DFT results

According to r²SCAN, Pd2SbTe2 (P63/mmc) has a modulus of elasticity in shear of 24 GPa and a Young's modulus of 64 GPa.

According to r2SCAN+rVV10, the orthorhombic NiIrGe2(0 1 1) surface (Pmn21) (no spin) has a γ_surf of 2.00 J/m^2.

At the r2SCAN+rVV10 level, the tetragonal Na5Mg10In4GaTe20(1 2 1) surface (I-4) shows a γ_surf of 0.44 J/m^2.

According to r2SCAN+rVV10, rhombohedral Ca4Ge2S3 (R-3m) has a net magnetic moment μ of 0.00 μB/atom.

At the r²SCAN level, the rhombohedral ZnV3O6(0001) surface (R3) (remark: on the V side of (0001), O next to V, H to O) shows an E_FS(H2O dissociation, adjacent fragments, r²SCAN) of -1.01 eV.

At the r²SCAN level, the tetragonal YZrSb(0 0 1) surface (I4/mmm) shows a γ_surf of 0.88 J/m^2.

At the r2SCAN+U level, Mn2ScNbO6 (R3) shows a volume per atom of 11.6 Å³/atom.

According to r²SCAN, CaAsOF5 (P1) has a compression modulus of 19 GPa.

According to r²SCAN, hexagonal MgTi2B6 (P6/mmm) has a volume per atom of 8.8 Å³/atom.

According to r²SCAN, monoclinic KTi6O12 (C2/m) has a modulus of elasticity in shear of 62 GPa and a Young's modulus of 164 GPa.

At the a fit to the RPA's screening (on r2SCAN's bands) level, zinc-blende ZnSe shows an inverse screening length μ of 1.23 Å⁻¹.

According to r2SCAN+rVV10, BaCa4Te5 (R-3m) has a volume per atom of 34.0 Å³/atom.

At the r²SCAN level, orthorhombic Ba2SiO4 (Pnma) shows a net magnetic moment μ of 0.00 μB/atom.

At the HSE06 level, rhombohedral Na3Lu4YAg2O10 (R-3m) shows a theoretical E_gap of 4.06 eV.

At the r²SCAN level, hexagonal Fe7Al2Si4 (P6/mmm) shows a heat of formation of -0.17 eV/atom.

At the r2SCANh level, triclinic MoGa6Al7Sb6As7O (P1) shows a net magnetic moment μ of 0.14 μB/atom.

According to r2SCAN+rVV10, monoclinic NiP2 has a net magnetic moment μ of 0.00 μB/atom.

At the HSE06 level, rhombohedral Y2O3 (R-3c) shows a theoretical E_gap of 6.05 eV. In experiments on Y2O3 (bixbyite, Ia-3), the band gap is 5.5 eV.

According to r2SCAN+rVV10, triclinic CuV3O8 (P-1) has a heat of formation of -2.25 eV/atom.

According to a learned potential, on slabs that it relaxed and DFT didn't, K2Mo6Se3S3 (P-6) has a Wulff-averaged surface energy from slabs optimized by a machine learning interatomic potential without DFT relaxation of 0.39 J/m^2, a Wulff area fraction of the main facet family from slabs relaxed with a machine-learning potential but not with DFT of 84 %, a flatness of the Wulff construction from slabs optimized with a machine-learned interatomic potential and not with DFT of 1, an elongation of the equilibrium crystal shape from slabs relaxed with a machine-learned potential rather than DFT of 4.26 and a sphericity of the equilibrium crystal shape from slabs relaxed with a machine-learning potential rather than DFT of 0.74.

At the the study of a defect (r2SCAN+rVV10, against HSE06's band edges, with one trapped carrier's self-interaction removed) level, a P substitutional on S (P_S) in tetragonal ordered Cd0.2Zn0.8S (I-4) shows an E_f(defect) at E_F = (E_V + E_C)/2 for the most favorable chemical potentials of 0.85 eV.

According to r2SCAN+U, CaMnAlO4 (Pnma) has a compression modulus of 174 GPa.

According to r2SCAN+rVV10, trigonal LiSc2PSe2 (P-3m1) has a net magnetic moment μ of 0.00 μB/atom.

At the HSE06 level, trigonal Ca2Sb2O7 (P3121) shows a heat of formation of -2.17 eV/atom.

According to DD-r2SCANH with spin-orbit coupling, 1T-ZrS2 has a theoretical E_gap of 1.85 eV. In the lab, it shows a band gap of 1.68 eV (1T).

At the the study of doping limits (r2SCAN, against HSE06's band edges) level, wurtzite ZnO (P63mc) shows an E_C − E_F at the n-type doping limit of -1.92 eV and a lowest Fermi level attainable by p-type doping, referenced to the VBM of -0.02 eV.

At the r²SCAN level, Rb2Mg7Mo12O32 (P-3m1) shows a heat of formation of -2.34 eV/atom.

At the r2SCAN+rVV10 level, triclinic NH4Mo6S12·3NH3 (P1) shows a net magnetic moment μ of 0.00 μB/atom.

According to r²SCAN, tetragonal Ni6Zn2C (P4/mmm) (remark: the magnetic order is undecided) has a maximum local moment m_max of 0.20 μ_B, a J_s of 0.00 T, an abs((N_↑ − N_↓)/(N_↑ + N_↓)) at E_F of 0.00 % and an E(lowest non-FM order) − E(FM) of -3 meV per magnetic atom.

At the r²SCAN level, hexagonal ordered Hf0.5Zr0.5Ni3 (P63/mmc) shows a net magnetic moment μ of 0.00 μB/atom.

According to r²SCAN, the hexagonal Sr3Ca3RhPd2(0001) surface (P-6) has a γ_surf of 0.57 J/m^2.

According to r2SCAN+rVV10, KGa5Ge3Si12Se4 (P-3m1) has a ρ of 3.60 g/cm^3, an energy above the convex hull of competing phases of 22 meV/atom and a cohesion energy of 4.14 eV/atom.